Calculated properties

Crystal & Symmetry & System & expt. & Functional & Remark & Result \\
\hline
TiBrCl & P4/nmm & (100) surface, 6.6 Å film & - & LDA & - & magnetization M 0.67 μB per atom \\
MgPb3I8 & P2/m, No. 10 & sheet, number of layers: 2 & - & revPBE+D3(BJ) & - & electron affinity (EA) 3.21 eV \\
body-centered cubic niobium & - & titanium on a lattice site, 1 out of 32 & - & PBE & - & cell length a 3.305 Å; avg. dopant–NN distance (8 neighbors) 2.872 Å; change in cell volume per atom -0.194 % \\
PbCdS2 & R-3m & (10-10) surface, 4.6 Å film & - & PBEsol & - & ionization potential (IP) 5.22 eV \\
ordered InSe0.5S0.5 & - & sheet & - & HSE03 & doubtful & electron affinity (EA) 4.16 eV \\
(010) ordered Sc0.8Al0.2N surface & Immm, No. 71 & 4.4 Å thick film & - & PET-OMat-S+D3(BJ) (machine-learned potential) & - & surface energy σ 1.52 J m⁻² \\
TiTaSi4 & F222, No. 22 & substitutional molybdenum on the titanium site, 1 out of 6 & - & r2SCAN & - & mean density of states in a window of roughly ±0.4 eV centred on EF 0.295 states/eV per atom \\
ordered Zr0.5Ti0.5Si & Pmn21, No. 31 & - & - & PBEsol & - & compression modulus 153 GPa \\
AlGaN2 & P3m1 & (11-20) surface, 7.9 Å film & - & PBEsol & - & ionization potential (IP) 5.74 eV \\
Hf2Ta3C5 & R-3m & N substituting for C (site 2 of 3), 20% N & - & r2SCAN+SOC & - & mean density of states in a window of roughly ±0.4 eV centred on EF 0.258 states/eV per atom \\
(001) InScO3 surface & C2/m, No. 12 & 6.6 Å thick film & - & PBEsol & - & electron affinity (EA) 3.82 eV \\
TiSiN2O & Cc, No. 9 & neutral oxygen vacancy, cell size N_atoms = 30 & - & PBE & - & mean outward displacement of first-shell atoms from the defect site -0.211 Å; largest atomic shift in the host crystal 0.287 Å \\
In3AlNP3 & Amm2 & - & - & PBE & - & cell length a 3.959 Å; length of lattice vector b 7.969 Å; cell length c 11.25 Å; theoretical density 4.477 g cm⁻³; mean nearest-neighbor separation 2.295 Å; average distance between Al and its 4 nearest neighbours 2.353 Å \\
AlIn4As3Sb2 & Cm, No. 8 & - & - & PBEsol & - & cell volume per atom 29.4 A^3/atom \\
Cd3ZnO4 & C2/m & (010) surface, 4.9 Å film & bulk Cd3ZnO4 (alloy, Fm-3m): optical gap 2.8 eV & PBE0 & - & theoretical E_gap 1.66 eV \\
AlBN2 & P3m1, No. 156 & - & - & r2SCAN & - & cell length a 2.841 Å; cell length c 18.67 Å \\
Ag6InSn & P4/mmm & As substituting for Sn, 1 in 4 & - & PBE & - & cell length a 4.252 Å; cell length c 8.422 Å; avg. dopant–NN distance (12 neighbors) 2.980 Å; change in cell volume per atom -0.822 % \\
Cd3ZnTeS3 & R3m, No. 160 & - & - & PBEsol & - & me* 0.10 m_e \\
LaSn2Pb & P4/mmm, No. 123 & - & - & PBE & - & theoretical E_gap 0.00 eV \\
B4N3P & P3m1, No. 156 & - & - & PBEsol & - & mean density of states in a window of roughly ±0.2 eV centred on EF 0.076 states/eV per atom \\
YMn6SnGe5 & P-6m2, No. 187 & - & - & PBEsol & doubtful: it includes the strain energy of another functional's geometry & formation energy per atom -0.32 eV per atom \\
CuAlCr4S8 & I-4m2, No. 119 & neutral antisite copper on the sulfur sublattice (next to 1 Al and 3 Cr), supercell size: 28 atoms, reference: pure elements & - & r2SCAN & doubtful: it includes the strain energy of another functional's geometry & formation energy E_f 4.56 eV \\
Ni2AuSn & Fm-3m & (110) surface, 4.4 Å film & - & PBE & - & mean density of states in a window of roughly ±0.2 eV centred on EF 0.674 states/eV per atom \\
bismuth telluride & R-3m, No. 166 & sheet, number of layers: 2 & Bi2Te3 (R-3m): ionisation energy 5.3 eV (photoemission threshold) & PBE+D3(BJ) & - & ionization potential (IP) 4.98 eV \\
MoReS4 & Pm, No. 6 & sheet, 1L & - & r2SCAN+rVV10 & - & WF 4.64 eV \\
NbSSe & P-6m2 & neutral S vacancy, 24-atom cell & - & PBE+D3(BJ) & doubtful & mean density of states in a window of roughly ±0.4 eV centred on EF 0.590 states/eV per atom \\
Cd10SeSTe8 & Pm & - & - & HSE06@PBE & - & theoretical E_gap 0.98 eV \\
W2Mo3S3Se7 & Cm, No. 8 & neutral tungsten vacancy (next to 3 S and 3 Se), supercell size: 30 atoms, reference: pure elements & - & r2SCAN+D3(BJ) & - & formation energy E_f 5.87 eV \\
TiNbRu4Al2 & P4/mmm, No. 123 & - & - & PBE & - & cell length a 4.338 Å; cell length c 6.133 Å; theoretical density 8.618 g cm⁻³; mean nearest-neighbor separation 2.652 Å; average distance between Nb and its 8 nearest neighbours 2.664 Å \\
(10-10) cadmium sulfide surface & P63mc, No. 186 & 10.9 Å thick film & CdS (wurtzite, P63mc): electron affinity 4.73 eV & PBEsol & - & electron affinity (EA) 4.68 eV \\
GeSiN2O & P21, No. 4 & - & - & HSE06@PBE & - & theoretical min. direct gap 5.155 eV \\
ordered AlP0.5As0.5 & Cm, No. 8 & substitutional cadmium on the aluminum site (next to 1 As and 3 P), -3.6% (11-20) biaxial strain ({110} of the parent cubic lattice), 1 out of 18 replaced & - & PBE & doubtful: it includes the strain energy of another functional's geometry & substitution energy E_sub 1.80 eV \\